Calculated properties

Na4AuBr3 (Cmmm) by PET-OMAD-S (machine-learned potential) => bulk elastic modulus 20 GPa
YCu2As2 (P-3m1, no. 164) by GGA-PBEsol => E_form -0.63 eV atom⁻¹
magnesium molybdate (Cmcm, no. 63) by DD-r²SCANH => calculated band gap Eg 6.90 eV; vs observed: MgMoO4 (C2/m): optical gap 4.97 eV (the energy at which the edge's Urbach tails converge, from 100 to 500 K, by optical absorption, on a single crystal)
A15 V3Au by MACE-MPA-0 (machine-learned potential) => lowest zone-centre optic mode frequency (negative when imaginary) 72.66 cm-1
In2GaPSb2 (Cm, no. 8) by r²SCAN => Γ-point frequency of the computational cell's topmost phonon branch 335.7 cm-1
Sn2PbSi (C2) by rev-vdW-DF2 => E_form 0.21 eV atom⁻¹
Ti2MoGe2Si4 (C222, no. 21) by GGA-PBEsol (remark: without LO-TO splitting) => ω_max(Γ) 406 cm-1
SrSc2O4 (Ama2) by rigid-ion Morse (force field) => cell volume per atom 18.3 Å³/atom
LiO (P42/mnm) by HSE => cell volume per atom 9.7 Å³/atom; vs observed: LiO (P63/mmc): volume 8.47 Å³/atom (diffraction)
CsLaO2 (P63/mmc) by r²SCAN => cell volume per atom 21.2 Å³/atom
Sc5In (P-62m, no. 189) by HSE => electronic density of states near the Fermi level (within about 0.2 eV) 1.155 states/eV per atom
Pb3SnSeTe3 (P4/mmm, no. 123) by PET-OMat-S (machine-learned potential) => polycrystalline shear modulus in the Voigt-Reuss-Hill approximation 19.68 GPa, VRH-averaged elastic modulus E 50.66 GPa, stiffness matrix element C11 64.07 GPa, stiffness matrix element C12 42.41 GPa, stiffness matrix element C13 10.96 GPa, stiffness matrix element C33 100.1 GPa
V6SnSb (Pm-3, no. 200) by GGA-PBEsol => lowest zone-centre optic mode frequency (negative when imaginary) 104.1 cm-1, electron-phonon interaction constant lambda 0.679, electron MFP at 300 K 2.077 nm
NaLiZnPbSe4 (Pc, no. 7) by r²SCAN (remark: doubtful) => static εr 9.5
Li3WO3F3 (R3, no. 146) by GGA-PBEsol => hole conductivity effective mass (directional harmonic mean) 3.530 m_e, polycrystalline shear modulus in the Voigt-Reuss-Hill approximation 34.66 GPa, VRH-averaged elastic modulus E 88.04 GPa, stiffness matrix element C11 118.8 GPa, stiffness matrix element C12 40.91 GPa, stiffness matrix element C13 32.16 GPa
Cr2FeAl (Pmmm, no. 47), +1.2% biaxial strain in the (001) plane by r²SCAN (remark: without LO-TO splitting) => ω_max(Γ) 385 cm-1
HfZr4Cu (P4/mmm, no. 123) by PET-OMAD-S (machine-learned potential) => bulk elastic modulus 94 GPa
RbPtO6Br (P312) by r²SCAN => density 5.381 g cm⁻³, nearest-neighbor distance averaged over all atoms 1.966 Å, cell length a 5.040 Å, cell parameter along the c axis 6.404 Å, Br-site bond length averaged over the 6 nearest neighbours 1.837 Å
Ba5In (P4/mmm, no. 123), +2.4% biaxial strain in the (100) plane, other dimensions held by r²SCAN (remark: without LO-TO splitting) => ω_max(Γ) 80 cm-1
Cs2Ba2AsSb (P4mm), at 2 GPa by r²SCAN (remark: without LO-TO splitting) => ω_max(Γ) 134 cm-1
Al7NP6 (I-4m2, no. 119) by DD-r²SCANH => calculated minimum direct band gap 2.543 eV
CoPdAs (F-43m), on the lattice of RuPdAs by r²SCAN (remark: doubtful: the cells may be in different spin or electronic states, so their differences needn't come from the stated change) => lowest zone-centre optic mode frequency (negative when imaginary) 162.7 cm-1
HfSnO4 (Cmmm, no. 65), -2.25% biaxial strain in the (100) plane by r²SCAN (remark: doubtful: two programs disagree under PBEsol) => longest O bond length in the first coordination shell 2.075 Å
Ti3Se (Cmcm) by SevenNet-0 (machine-learned potential) (remark: doubtful: it relaxed to a cell whose proportions differ from the given one's by over 8%) => lowest zone-centre optic mode frequency (negative when imaginary) 82.35 cm-1
Ca4AsBiO (I4mm) by PET-OMat-S+D3(BJ) (machine-learned potential) => cell volume per atom 24.2 Å³/atom
Li5CuO4 (C2/m, no. 12), -1.5% biaxial strain in the (100) plane by MACE-MPA-0 (machine-learned potential) => E(ε) − E(0) 2.111 meV atom⁻¹, average in-plane stress (σxx + σyy)/2 (tensile > 0) -2.278 GPa
bismuth selenobromide (P6_3mc, no. 186) by r²SCAN+D3(BJ) => cell length a 4.131 Å, cell parameter along the c axis 12.87 Å, density 6.424 g cm⁻³, nearest-neighbor distance averaged over all atoms 2.915 Å; vs observed: BiSeBr (Pnma): density 6.94 g/cm³ (298 K, X-ray)
indium bismuthide (I4/m, no. 87) by GGA-PBEsol => cell volume per atom 29.4 Å³/atom; vs observed: InBi (P4/nmm): volume 29.88 Å³/atom (diffraction)
NaSbTe2 (R3m) by OFR2 => CBM effective mass 0.16 m_e
Ca2MgAsSb (Cmc2_1, no. 36) by HSE => calculated band gap Eg 1.67 eV
Cu2ZnI4 (P-42m, no. 111) by r²SCAN (remark: doubtful) => CBM effective mass 0.26 m_e
AgBiSTe (R3m, no. 160) by DFT-LDA => bulk elastic modulus 72 GPa